Simulation summary

| compound | symmetry | system | method | remark | computed band gap [eV] | experiment |
|---|---|---|---|---|---|---|
| monoclinic B4C | Cm | geometry: r2SCAN | an optimally tuned hybrid | - | 4.09 | B4C (icosahedral, R-3m): band gap 2.0 eV |
| cubic SnTe | - | - | PBE+D3 | - | 0.00 | band gap 0.18 eV |
| orthorhombic ScSI | Pmmn | using the r2SCAN-rVV10 relaxed structure | PBEsol-1/2 | - | 2.83 | - |
| KTA (KTiO(AsO4)) | - | - | B3LYP | - | 5.25 | optical gap 3.29 eV (along a, polarized transmission) |
| delta-NaAsSe2 | - | using the r2SCAN-rVV10 relaxed structure | G0W0 from r2SCAN | - | 2.02 | NaAsSe2 (gamma, monoclinic Pc): band gap 1.87 eV (powder, 300 K, diffuse reflectance) |
| modified-fluorite RuO2 | - | - | PBEsol | - | 0.00 | RuO2 (phase not stated): band gap 0 eV (metallic, no gap) |
| barite-type BaCrO4 | - | - | B3LYP | - | 4.76 | band gap 2.63 eV |
| Nd3Ga3Ge2O10S3 | P-62c | on the r2SCAN structure | G0W0 from PBE | 4f levels left out | 5.00 | - |